First-principles data

formula  space group  lab value  functional  result
monoclinic cadmium metasilicate  -  volume 12.62 Å³/atom (293 K, diffraction)  r2SCAN  volume 12.7 Å³/atom
CH7N7O4  #7  volume 9.59 Å³/atom (293 K, diffraction)  r2SCAN+D3(BJ)  volume 8.9 Å³/atom
Au6In5  C2/m  -  HSE06  volume 21.1 Å³/atom
MgGa2  #139  MgGa2 (phase not stated): formation enthalpy -27.72 kJ/mol (derived from measured fusion and liquid mixing enthalpies, fusion and mixing calorimetry)  LDA  E_form -0.04 eV per atom